Computed values

AuRbBr₄ (P2₁/c) / mBEEF / calculated smallest direct gap: 2.062 eV
(1 0 0)-oriented K₃OBr surface (P4/mbm), 7.3 Å film / r2SCAN+D3(BJ)-ATM / calculated smallest direct gap: 1.311 eV
Zn₂Cd₂MgS₅ (Imm2) / LDA / calculated smallest direct gap: 1.634 eV
geikielite (TiMgO₃) / r2SCAN / calculated smallest direct gap: 4.073 eV; vs measured: band gap 3.7 eV (geikielite)
WSSe (Pmma), 2D form, 2 layers / rev-vdW-DF2 / calculated smallest direct gap: 1.541 eV; vs measured: WSSe (alloy, P63/mmc): optical gap 1.77 eV (1 layer, micro-photoluminescence peak)
(0 1 0)-oriented Cu₂Cs₂SSe surface (Amm2), 8.0 Å film / PBEsol / calculated smallest direct gap: 0.257 eV
(0 1 0)-oriented NbTaO₅ surface (P2₁/m), 3.8 Å film / HSE06@PBE / calculated smallest direct gap: 4.808 eV
CdPb₂I₆ (P-31m), 2D form, 2 layers / HSE06+D3 / calculated smallest direct gap: 3.402 eV
LuFrS₂ (P6₃/mmc) / HSE12 / calculated smallest direct gap: 3.604 eV / hole effective mass (harmonic mean over directions): 0.635 m₀
hexagonal K3Bi (P63/mmc), (0001) surface, 16.3 Å film / HSE06 / calculated smallest direct gap: 0.608 eV
(0 1 0)-oriented Ge₅S₂Se₂Te surface (Cm), 7.8 Å film / HSE06 / calculated smallest direct gap: 1.338 eV
CaAuBiSe3 (P21/m), (010) surface, 4.0 Å film / HSE06 / calculated smallest direct gap: 2.089 eV
(11-20)-oriented Ga₂In₂AsSb₃ surface (P3m1), 8.8 Å film / LDA / calculated smallest direct gap: 0.919 eV
ZrMoSe4 (Cm), sheet, 2 layers / r2SCAN / calculated smallest direct gap: 0.416 eV
In₂S₃ (Pbam) / rev-vdW-DF2 / calculated smallest direct gap: 1.155 eV; vs measured: In2S3 (β, I41/amd): smallest direct gap 2.03 eV (300 K, optical)
(1 0 0)-oriented AlInO₃ surface (Pnma), 5.2 Å film / HISS+SOC / calculated smallest direct gap: 3.979 eV